crystal, space group, system, experiment, functional, cell volume per atom [Å3/atom]
Sc2MnPt9, I4/mmm, I4/mmm order with 56% unlike pairs, -, r²SCAN, 16
triclinic V3Se4, P-1, under uniaxial strain of +0.75% in the [100] direction, unstrained V3Se4 (C2/m): volume 18.24 Å³/atom (diffraction), MACE-MPA-0 (machine-learned potential), 18
orthorhombic Mg3MnO4, Cmmm, -, -, GGA-PBEsol, 10
monoclinic CoAgCu2, P2/m, -, -, GGA-PBEsol, 13